Calculated properties

r2SCAN meta-GGA run on B2 ruthenium aluminide, -2.25% (111) biaxial strain, out-of-plane dimension fixed finished: average DOS within approximately ±0.2 eV of the Fermi level = 0.709 states/eV per atom, mean Fermi speed = 6.096 10⁵ m/s, intraband plasma frequency ω_p (isotropic average) = 8.367 eV, basal-plane Drude plasma energy ħω_p = 8.431 eV, ħω_p,c = 8.236 eV, orientation-averaged ρλ product = 5.377 10⁻¹⁶ Ω m²
optB86b-vdW run on RuIrPtCu in P3m1 finished: average DOS within approximately ±0.2 eV of the Fermi level = 1.029 states/eV per atom, mean Fermi speed = 4.017 10⁵ m/s
DFT (PBEsol) run on hexagonal nickel selenide finished: average DOS within approximately ±0.2 eV of the Fermi level = 0.629 states/eV per atom, mean Fermi speed = 4.186 10⁵ m/s, isotropic shear modulus μ (Hill approximation) = 30.96 GPa, E_Hill = 86.41 GPa, elastic stiffness c11 = 189.9 GPa, elastic stiffness c12 = 130.0 GPa
DFT (PBEsol) run on Nb in Im-3m, at 12 GPa finished: average DOS within approximately ±0.2 eV of the Fermi level = 1.404 states/eV per atom, mean Fermi speed = 5.989 10⁵ m/s, intraband plasma frequency ω_p (isotropic average) = 9.943 eV, orientation-averaged ρλ product = 3.662 10⁻¹⁶ Ω m² [measured: Nb (Im-3m) at ambient pressure: plasma energy 7.91 eV (from infrared Drude fit, optical), product of resistivity and mean free path 3.7 10⁻¹⁶ Ω m² (the empirical constant of Goodman and Kuhn)]